DFT results

We ran MACE-MPA-0+D3(BJ) (machine-learned potential) on In2BP3 in Imm2, #44 and found that its VRH shear modulus G is 25.78 GPa, its isotropic Young's modulus in the Voigt–Reuss–Hill (VRH) scheme is 69.37 GPa, its VRH Poisson's ratio is 0.346, its empirical Vickers hardness estimate is 3.892 GPa, its v_L (polycrystal) is 4.885 km s⁻¹ and its transverse wave speed c_T in a polycrystalline solid is 2.373 km s⁻¹.
When In2ZnTe4 in I-4, #82 is calculated with PET-OMAD-S (machine-learned potential), the VRH shear modulus G is 16.17 GPa, the isotropic Young's modulus in the Voigt–Reuss–Hill (VRH) scheme is 41.13 GPa, the elastic tensor component C11 is 45.13 GPa, the elastic tensor component C12 is 25.58 GPa, the elastic tensor component C13 is 22.91 GPa and the elastic tensor component C33 is 39.02 GPa.
Experimentally, YVO4 (I41/amd) has a Young's modulus of 133 GPa, a C11 of 244.5 GPa (zircon, 300 K, ultrasonic), a C12 of 48.9 GPa, a C13 of 81.2 GPa and a C33 of 313.7 GPa (zircon, 300 K, ultrasonic). When YVO4 in I41/amd is calculated with PET-OMAD-S (machine-learned potential), the VRH shear modulus G is 49.50 GPa, the isotropic Young's modulus in the Voigt–Reuss–Hill (VRH) scheme is 132.1 GPa, the elastic tensor component C11 is 238.7 GPa, the elastic tensor component C12 is 49.75 GPa, the elastic tensor component C13 is 83.82 GPa and the elastic tensor component C33 is 306.4 GPa.
We ran PET-OMAD-S (machine-learned potential) on Al3BPAsSb2 in Amm2, #38 (remark: doubtful: the cell is unstable against strain in DFT) and found that its VRH shear modulus G is 31.67 GPa, its isotropic Young's modulus in the Voigt–Reuss–Hill (VRH) scheme is 81.91 GPa, its VRH Poisson's ratio is 0.293, its empirical Vickers hardness estimate is 4.782 GPa, its v_L (polycrystal) is 5.148 km s⁻¹ and its transverse wave speed c_T in a polycrystalline solid is 2.784 km s⁻¹.
Measurements on GaP (F-43m) find a shear modulus of 56.5 GPa and a Young's modulus of 140 GPa. Measurements on GaP (sphalerite, F-43m) find a Knoop hardness of 945 kgf/mm² (25 g load). Measurements on GaP (zincblende, F-43m) find a Poisson's ratio of 0.307. When GaP in P42/mnm is calculated with PBEsol, the VRH shear modulus G is 34.45 GPa, the isotropic Young's modulus in the Voigt–Reuss–Hill (VRH) scheme is 90.05 GPa, the ΔE relative to the ZB phase is 87.02 meV per atom, the VRH Poisson's ratio is 0.307 and the empirical Vickers hardness estimate is 5.202 GPa.
When Mn3Ni2 in P4/mmm is calculated with r2SCAN (remark: doubtful), the VRH shear modulus G is 76.27 GPa, the isotropic Young's modulus in the Voigt–Reuss–Hill (VRH) scheme is 189.4 GPa, the elastic tensor component C11 is 194.4 GPa, the elastic tensor component C12 is 82.32 GPa, the elastic tensor component C13 is 97.84 GPa and the elastic tensor component C33 is 157.7 GPa.
We ran PBEsol on LaRbO2 in R3m, #160 and found that its VRH shear modulus G is 21.70 GPa, its isotropic Young's modulus in the Voigt–Reuss–Hill (VRH) scheme is 58.77 GPa, its elastic tensor component C11 is 154.4 GPa, its elastic tensor component C12 is 56.27 GPa and its elastic tensor component C13 is 22.32 GPa.
When Rh3Ca2 in Immm, #71 is calculated with PET-OMat-S (machine-learned potential), the VRH shear modulus G is 26.60 GPa, the isotropic Young's modulus in the Voigt–Reuss–Hill (VRH) scheme is 72.39 GPa, the VRH Poisson's ratio is 0.361, the v_L (polycrystal) is 4.405 km s⁻¹, the transverse wave speed c_T in a polycrystalline solid is 2.057 km s⁻¹ and the Debye temperature from elastic constants is 251.8 K.
We ran MACE-MPA-0 (machine-learned potential) on VTaW2C4 in R-3m, #166 and found that its VRH shear modulus G is 151.3 GPa, its isotropic Young's modulus in the Voigt–Reuss–Hill (VRH) scheme is 399.1 GPa, its elastic tensor component C11 is 560.1 GPa, its elastic tensor component C12 is 265.2 GPa, its elastic tensor component C13 is 286.8 GPa and its elastic tensor component C33 is 508.6 GPa.
When ordered K0.25Rb0.75ClF in Amm2, #38 is calculated with PBEsol, the VRH shear modulus G is 8.89 GPa, the isotropic Young's modulus in the Voigt–Reuss–Hill (VRH) scheme is 23.51 GPa, the highest zone-center phonon frequency of the computed cell is 427.1 cm-1, the alloy formation enthalpy from the I4/mmm parent compounds RbClF and KClF is 3.442 meV per atom, the VRH Poisson's ratio is 0.322 and the v_L (polycrystal) is 3.361 km s⁻¹.
When Li2BaSnO4 in I-42m is calculated with SevenNet-l3i5 (machine-learned potential), the VRH shear modulus G is 29.37 GPa, the isotropic Young's modulus in the Voigt–Reuss–Hill (VRH) scheme is 76.86 GPa, the elastic tensor component C11 is 123.5 GPa, the elastic tensor component C12 is 53.42 GPa, the elastic tensor component C13 is 43.90 GPa and the elastic tensor component C33 is 85.48 GPa.
When SnHf2N MAX phase is calculated with MACE-MPA-0 (machine-learned potential), the VRH shear modulus G is 69.50 GPa, the isotropic Young's modulus in the Voigt–Reuss–Hill (VRH) scheme is 181.4 GPa, the elastic tensor component C11 is 230.1 GPa, the elastic tensor component C12 is 106.2 GPa, the elastic tensor component C13 is 123.0 GPa and the elastic tensor component C33 is 232.8 GPa.
We ran SevenNet-0 (machine-learned potential) on V4ZnInN2 in P-6m2 and found that its VRH shear modulus G is 32.70 GPa, its isotropic Young's modulus in the Voigt–Reuss–Hill (VRH) scheme is 90.16 GPa, its elastic tensor component C11 is 150.8 GPa, its elastic tensor component C12 is 93.26 GPa, its elastic tensor component C13 is 110.7 GPa and its elastic tensor component C33 is 209.1 GPa.
When Sn3HfS6Se2 in C2/m, #12 is calculated with PET-OMat-S (machine-learned potential), the VRH shear modulus G is 21.88 GPa, the isotropic Young's modulus in the Voigt–Reuss–Hill (VRH) scheme is 54.25 GPa, the VRH Poisson's ratio is 0.239, the v_L (polycrystal) is 3.615 km s⁻¹, the transverse wave speed c_T in a polycrystalline solid is 2.116 km s⁻¹ and the Debye temperature from elastic constants is 238.7 K.
When ordered Hg0.5Zn0.5S0.5Se0.5 in P6_3mc, #186 is calculated with PET-OMat-S (machine-learned potential), the VRH shear modulus G is 21.62 GPa, the isotropic Young's modulus in the Voigt–Reuss–Hill (VRH) scheme is 57.00 GPa, the elastic tensor component C11 is 80.10 GPa, the elastic tensor component C12 is 40.88 GPa, the elastic tensor component C13 is 32.22 GPa and the elastic tensor component C33 is 100.1 GPa.
We ran PBEsol on PbSrF6 in Fm-3m, #225 and found that its VRH shear modulus G is 17.45 GPa, its isotropic Young's modulus in the Voigt–Reuss–Hill (VRH) scheme is 46.68 GPa, its elastic tensor component C11 is 128.6 GPa, its elastic tensor component C12 is 7.63 GPa and its elastic tensor component C44 is 4.90 GPa.